Simulation summary

With rVV10, we obtain for 4Hb-TaS2 (space group P6_3/mmc) a DOS within ~0.4 eV of EF of 0.545 states/eV per atom.
Calculations on tetragonal Ba2SeS (space group P4/mmm) with r²SCAN yield a mean atomic volume of 35 Å³ per atom.
With PET-MAD-S 1.6 (machine-learned potential), we obtain for rhombohedral LaAlO3 (space group R-3c) (+0.8% biaxial strain in the (10-10) plane) a strain energy of 1.505 meV atom⁻¹ and a direction-averaged in-plane stress σip (positive for tension) of 2.884 GPa.
With HSE, we obtain for hexagonal Y3AuAl3Si2 (space group P-62m) an incompressibility of 93 GPa.
With MS-PBEl, we obtain for zinc blende MnTe a maximum site-projected spin moment of 4.489 Bohr magnetons. When MnTe (hexagonal NiAs type, P63/mmc) is measured, the ordered moment is 4.8 μB (for Mn, neutron diffraction).
Calculations on tetragonal LuPd2Ga2 (space group I4/mmm) with PBEsol+DMFT yield a calculated VBM–CBM gap of 0.0 eV.
With GGA-PBEsol, we obtain for monoclinic CdZn3S2Se2 (space group Pm) a lowest Γ-point phonon frequency excluding acoustic modes (imaginary reported as negative) of 47.05 cm⁻¹, an average high-frequency dielectric constant of 6.709 and a directionally averaged long-wavelength refractive index of 2.590.
Calculations on trigonal Ta5W (space group P-3m1) (at 4 GPa) with HSE yield a DOS within ~0.2 eV of EF of 0.798 states/eV per atom.
With HSE12, we obtain for tetragonal La6InAgZn4 (space group I4/mmm) (+1.2% uniaxial strain along [001]) a mean atomic volume of 28 Å³ per atom.
With SevenNet-l3i5 (machine-learned potential), we obtain for Y2Ni2Sn (space group Immm) an E_f of -0.6 eV atom⁻¹.
With PET-OMat-S (machine-learned potential), we obtain for rhombohedral Bi (space group R-3m) (+3% uniaxial strain along [1-100], other dimensions held) a strain energy of 6.060 meV atom⁻¹ and a stress along the uniaxial loading direction (positive for tension) of 1.723 GPa.
Calculations on Cs2Na3AgF6 (space group C2) with r²SCAN yield a calculated direct gap Eg,dir of 3.356 eV.
Calculations on tetragonal Ag2YGaSe4 (space group I-4) with GGA-PBEsol (remark: doubtful) yield an average high-frequency dielectric constant of 7.870 and a directionally averaged long-wavelength refractive index of 2.805.
Calculations on tetragonal CoNiHg2 (space group P4/mmm) with r2SCAN+rVV10 yield a magnetic moment per atom of 0.4 μB per atom.
With GGA-PBEsol, we obtain for ZrIr2Zn (space group P4/mmm) (+0.75% biaxial strain in the (110) plane) (remark: without LO-TO splitting) an ω_max(Γ) of 224 cm⁻¹.
With LAK, we obtain for cubic InNbF6 (space group Fm-3m) a calculated VBM–CBM gap of 3.4 eV.
Calculations on MnNi5 (space group P2/m) with GGA-PBEsol yield a DOS within ~0.4 eV of EF of 1.301 states/eV per atom, a spin polarisation of the electronic states near the Fermi level of -12.38 % and a maximum site-projected spin moment of 3.027 Bohr magnetons.
With MACE-MPA-0 (machine-learned potential), we obtain for BaSrHfS4 (space group P21/m) (remark: without LO-TO splitting) an ω_max(Γ) of 392 cm⁻¹.
With GGA-PBEsol, we obtain for tetragonal AgInSn (space group P4_2/mmc) an out-of-plane (c-axis) ρλ product of 11.38 10⁻¹⁶ Ω m².
With LAK, we obtain for monoclinic Ti2HfMoC4 (space group P2/m) a DOS within ~0.2 eV of EF of 0.351 states/eV per atom.
Calculations on rhombohedral ScZrP2 (space group R-3m) with r²SCAN yield a DOS within ~0.2 eV of EF of 0.369 states/eV per atom and a mean magnitude of the group velocity on the Fermi surface of 6.529 10⁵ m/s.
Calculations on TiMoN2 (space group Pmmn) with HSE yield a calculated VBM–CBM gap of 0.0 eV.
With BEEF-vdW, we obtain for rhombohedral TlAlNAs (space group R3m) a mean atomic volume of 20 Å³ per atom.
Calculations on cubic SiF4 (space group I-43m) (at 6 GPa) with PET-MAD-S 1.6+D3(BJ) (machine-learned potential) yield a lowest Γ-point phonon frequency excluding acoustic modes (imaginary reported as negative) of 206.0 cm⁻¹.